Zr$_{2}$Ni$_{7}$ in Fmmm by r²SCAN → E$_{f}$ -0.39 eV atom⁻¹ [measured: Zr2Ni7 (C2/m): formation enthalpy = -366 kJ/mol (by direct synthesis calorimetry)]
Sc6Ta5Re3N16 in Amm2, (210) surface by GGA-PBEsol → specific surface energy 2.53 J/m²
Lu7CmMo12O48 in P1 by HSE → calculated band gap E$_{g}$ 4.96 eV
sodium molybdate in Fd$\bar{3}$m, neutral missing O atom, O-rich growth conditions by r²SCAN → energy of formation 5.30 eV